Calculated properties

compound	space group	system	method	remark	result	measured
monoclinic In2MnHf2S6	C2/m	-	AM05	doubtful: it includes the strain energy of another functional's geometry	E_form -0.95 eV atom⁻¹	-
rhombohedral CoNi3Cu4	R3m	(11-20) surface plane, 3.7 Å film	r2SCAN	doubtful	density of states N(E) averaged over approximately E_F ± 0.2 eV 0.614 states/eV per atom; near-E_F spin polarization -65.28 %	-
monoclinic Ga4N3As	Cm	Pb_Ga center (next to 3 N), 1 in 16	HISS	-	density of states N(E) averaged over approximately E_F ± 0.4 eV 0.062 states/eV per atom	-
Mg2CdZnSe4	Cm	-	GW (G₀W₀@r2SCAN)	-	theoretical band gap E_g 2.58 eV	-
chalcopyrite CuGaS2	I-42d	Pt substituting for Ga, 1 in 8	r2SCAN+rVV10	doubtful: the moment doesn't fit the electron count, so bands are partly filled on this k-mesh	theoretical maximum gap around the Fermi energy 0.600 eV; theoretical HOMO-LUMO gap 0.000 eV	undoped CuGaS2 (chalcopyrite, I-42d): band gap = 2.43 eV
orthorhombic Zr3Ni4Bi2Sb2	Fmm2	neutral V_Zr center (site 1 of 2), 33-atom cell, from the pure elements	r2SCAN-L	doubtful: it includes the strain energy of another functional's geometry	defect formation enthalpy ΔH_f 3.65 eV	-
orthorhombic ordered In0.75Ga0.25As0.25P0.25Sb0.5	Amm2	-	PET-MAD-S 1.6+D3(BJ) (machine-learned potential)	-	isotropic aggregate V_P 3.974 km s⁻¹; polycrystalline transverse sound velocity 2.138 km s⁻¹; elastic-constant Debye temperature T_D 231.5 K	-
FrTlCl3	-	slab model of the (110) surface, about 8 Å thick, with Br for the outermost Cl	r2SCAN	-	electron affinity χ 4.63 eV	-
orthorhombic Sc2AsPO8	Amm2	-	LDA	doubtful: it includes the strain energy of another functional's geometry	E_form -2.87 eV atom⁻¹	-
orthorhombic FeIr5	Cmmm	neutral V_Ir center (site 2 of 3), 48-atom cell	r2SCAN	-	mean radial shift ⟨Δr⟩ of the defect's first neighbours (negative if inward) -0.032 Å; maximum change in position of a host atom 0.060 Å	-
tetragonal ordered Zr0.75Ti0.25N	I4/mmm	P_N center (next to 1 Ti and 5 Zr), 1 in 16	r2SCAN	-	energy of substitution 3.63 eV	-
cubic Ta3Mo5	Im-3m	-	r2SCAN	-	density of states N(E) averaged over approximately E_F ± 0.4 eV 0.544 states/eV per atom; arithmetic mean of the Voigt and Reuss shear moduli 97.36 GPa; Young's modulus (Voigt–Reuss–Hill average) 258.4 GPa; elastic stiffness c11 435.9 GPa; elastic stiffness c12 156.1 GPa; elastic stiffness c44 76.11 GPa	-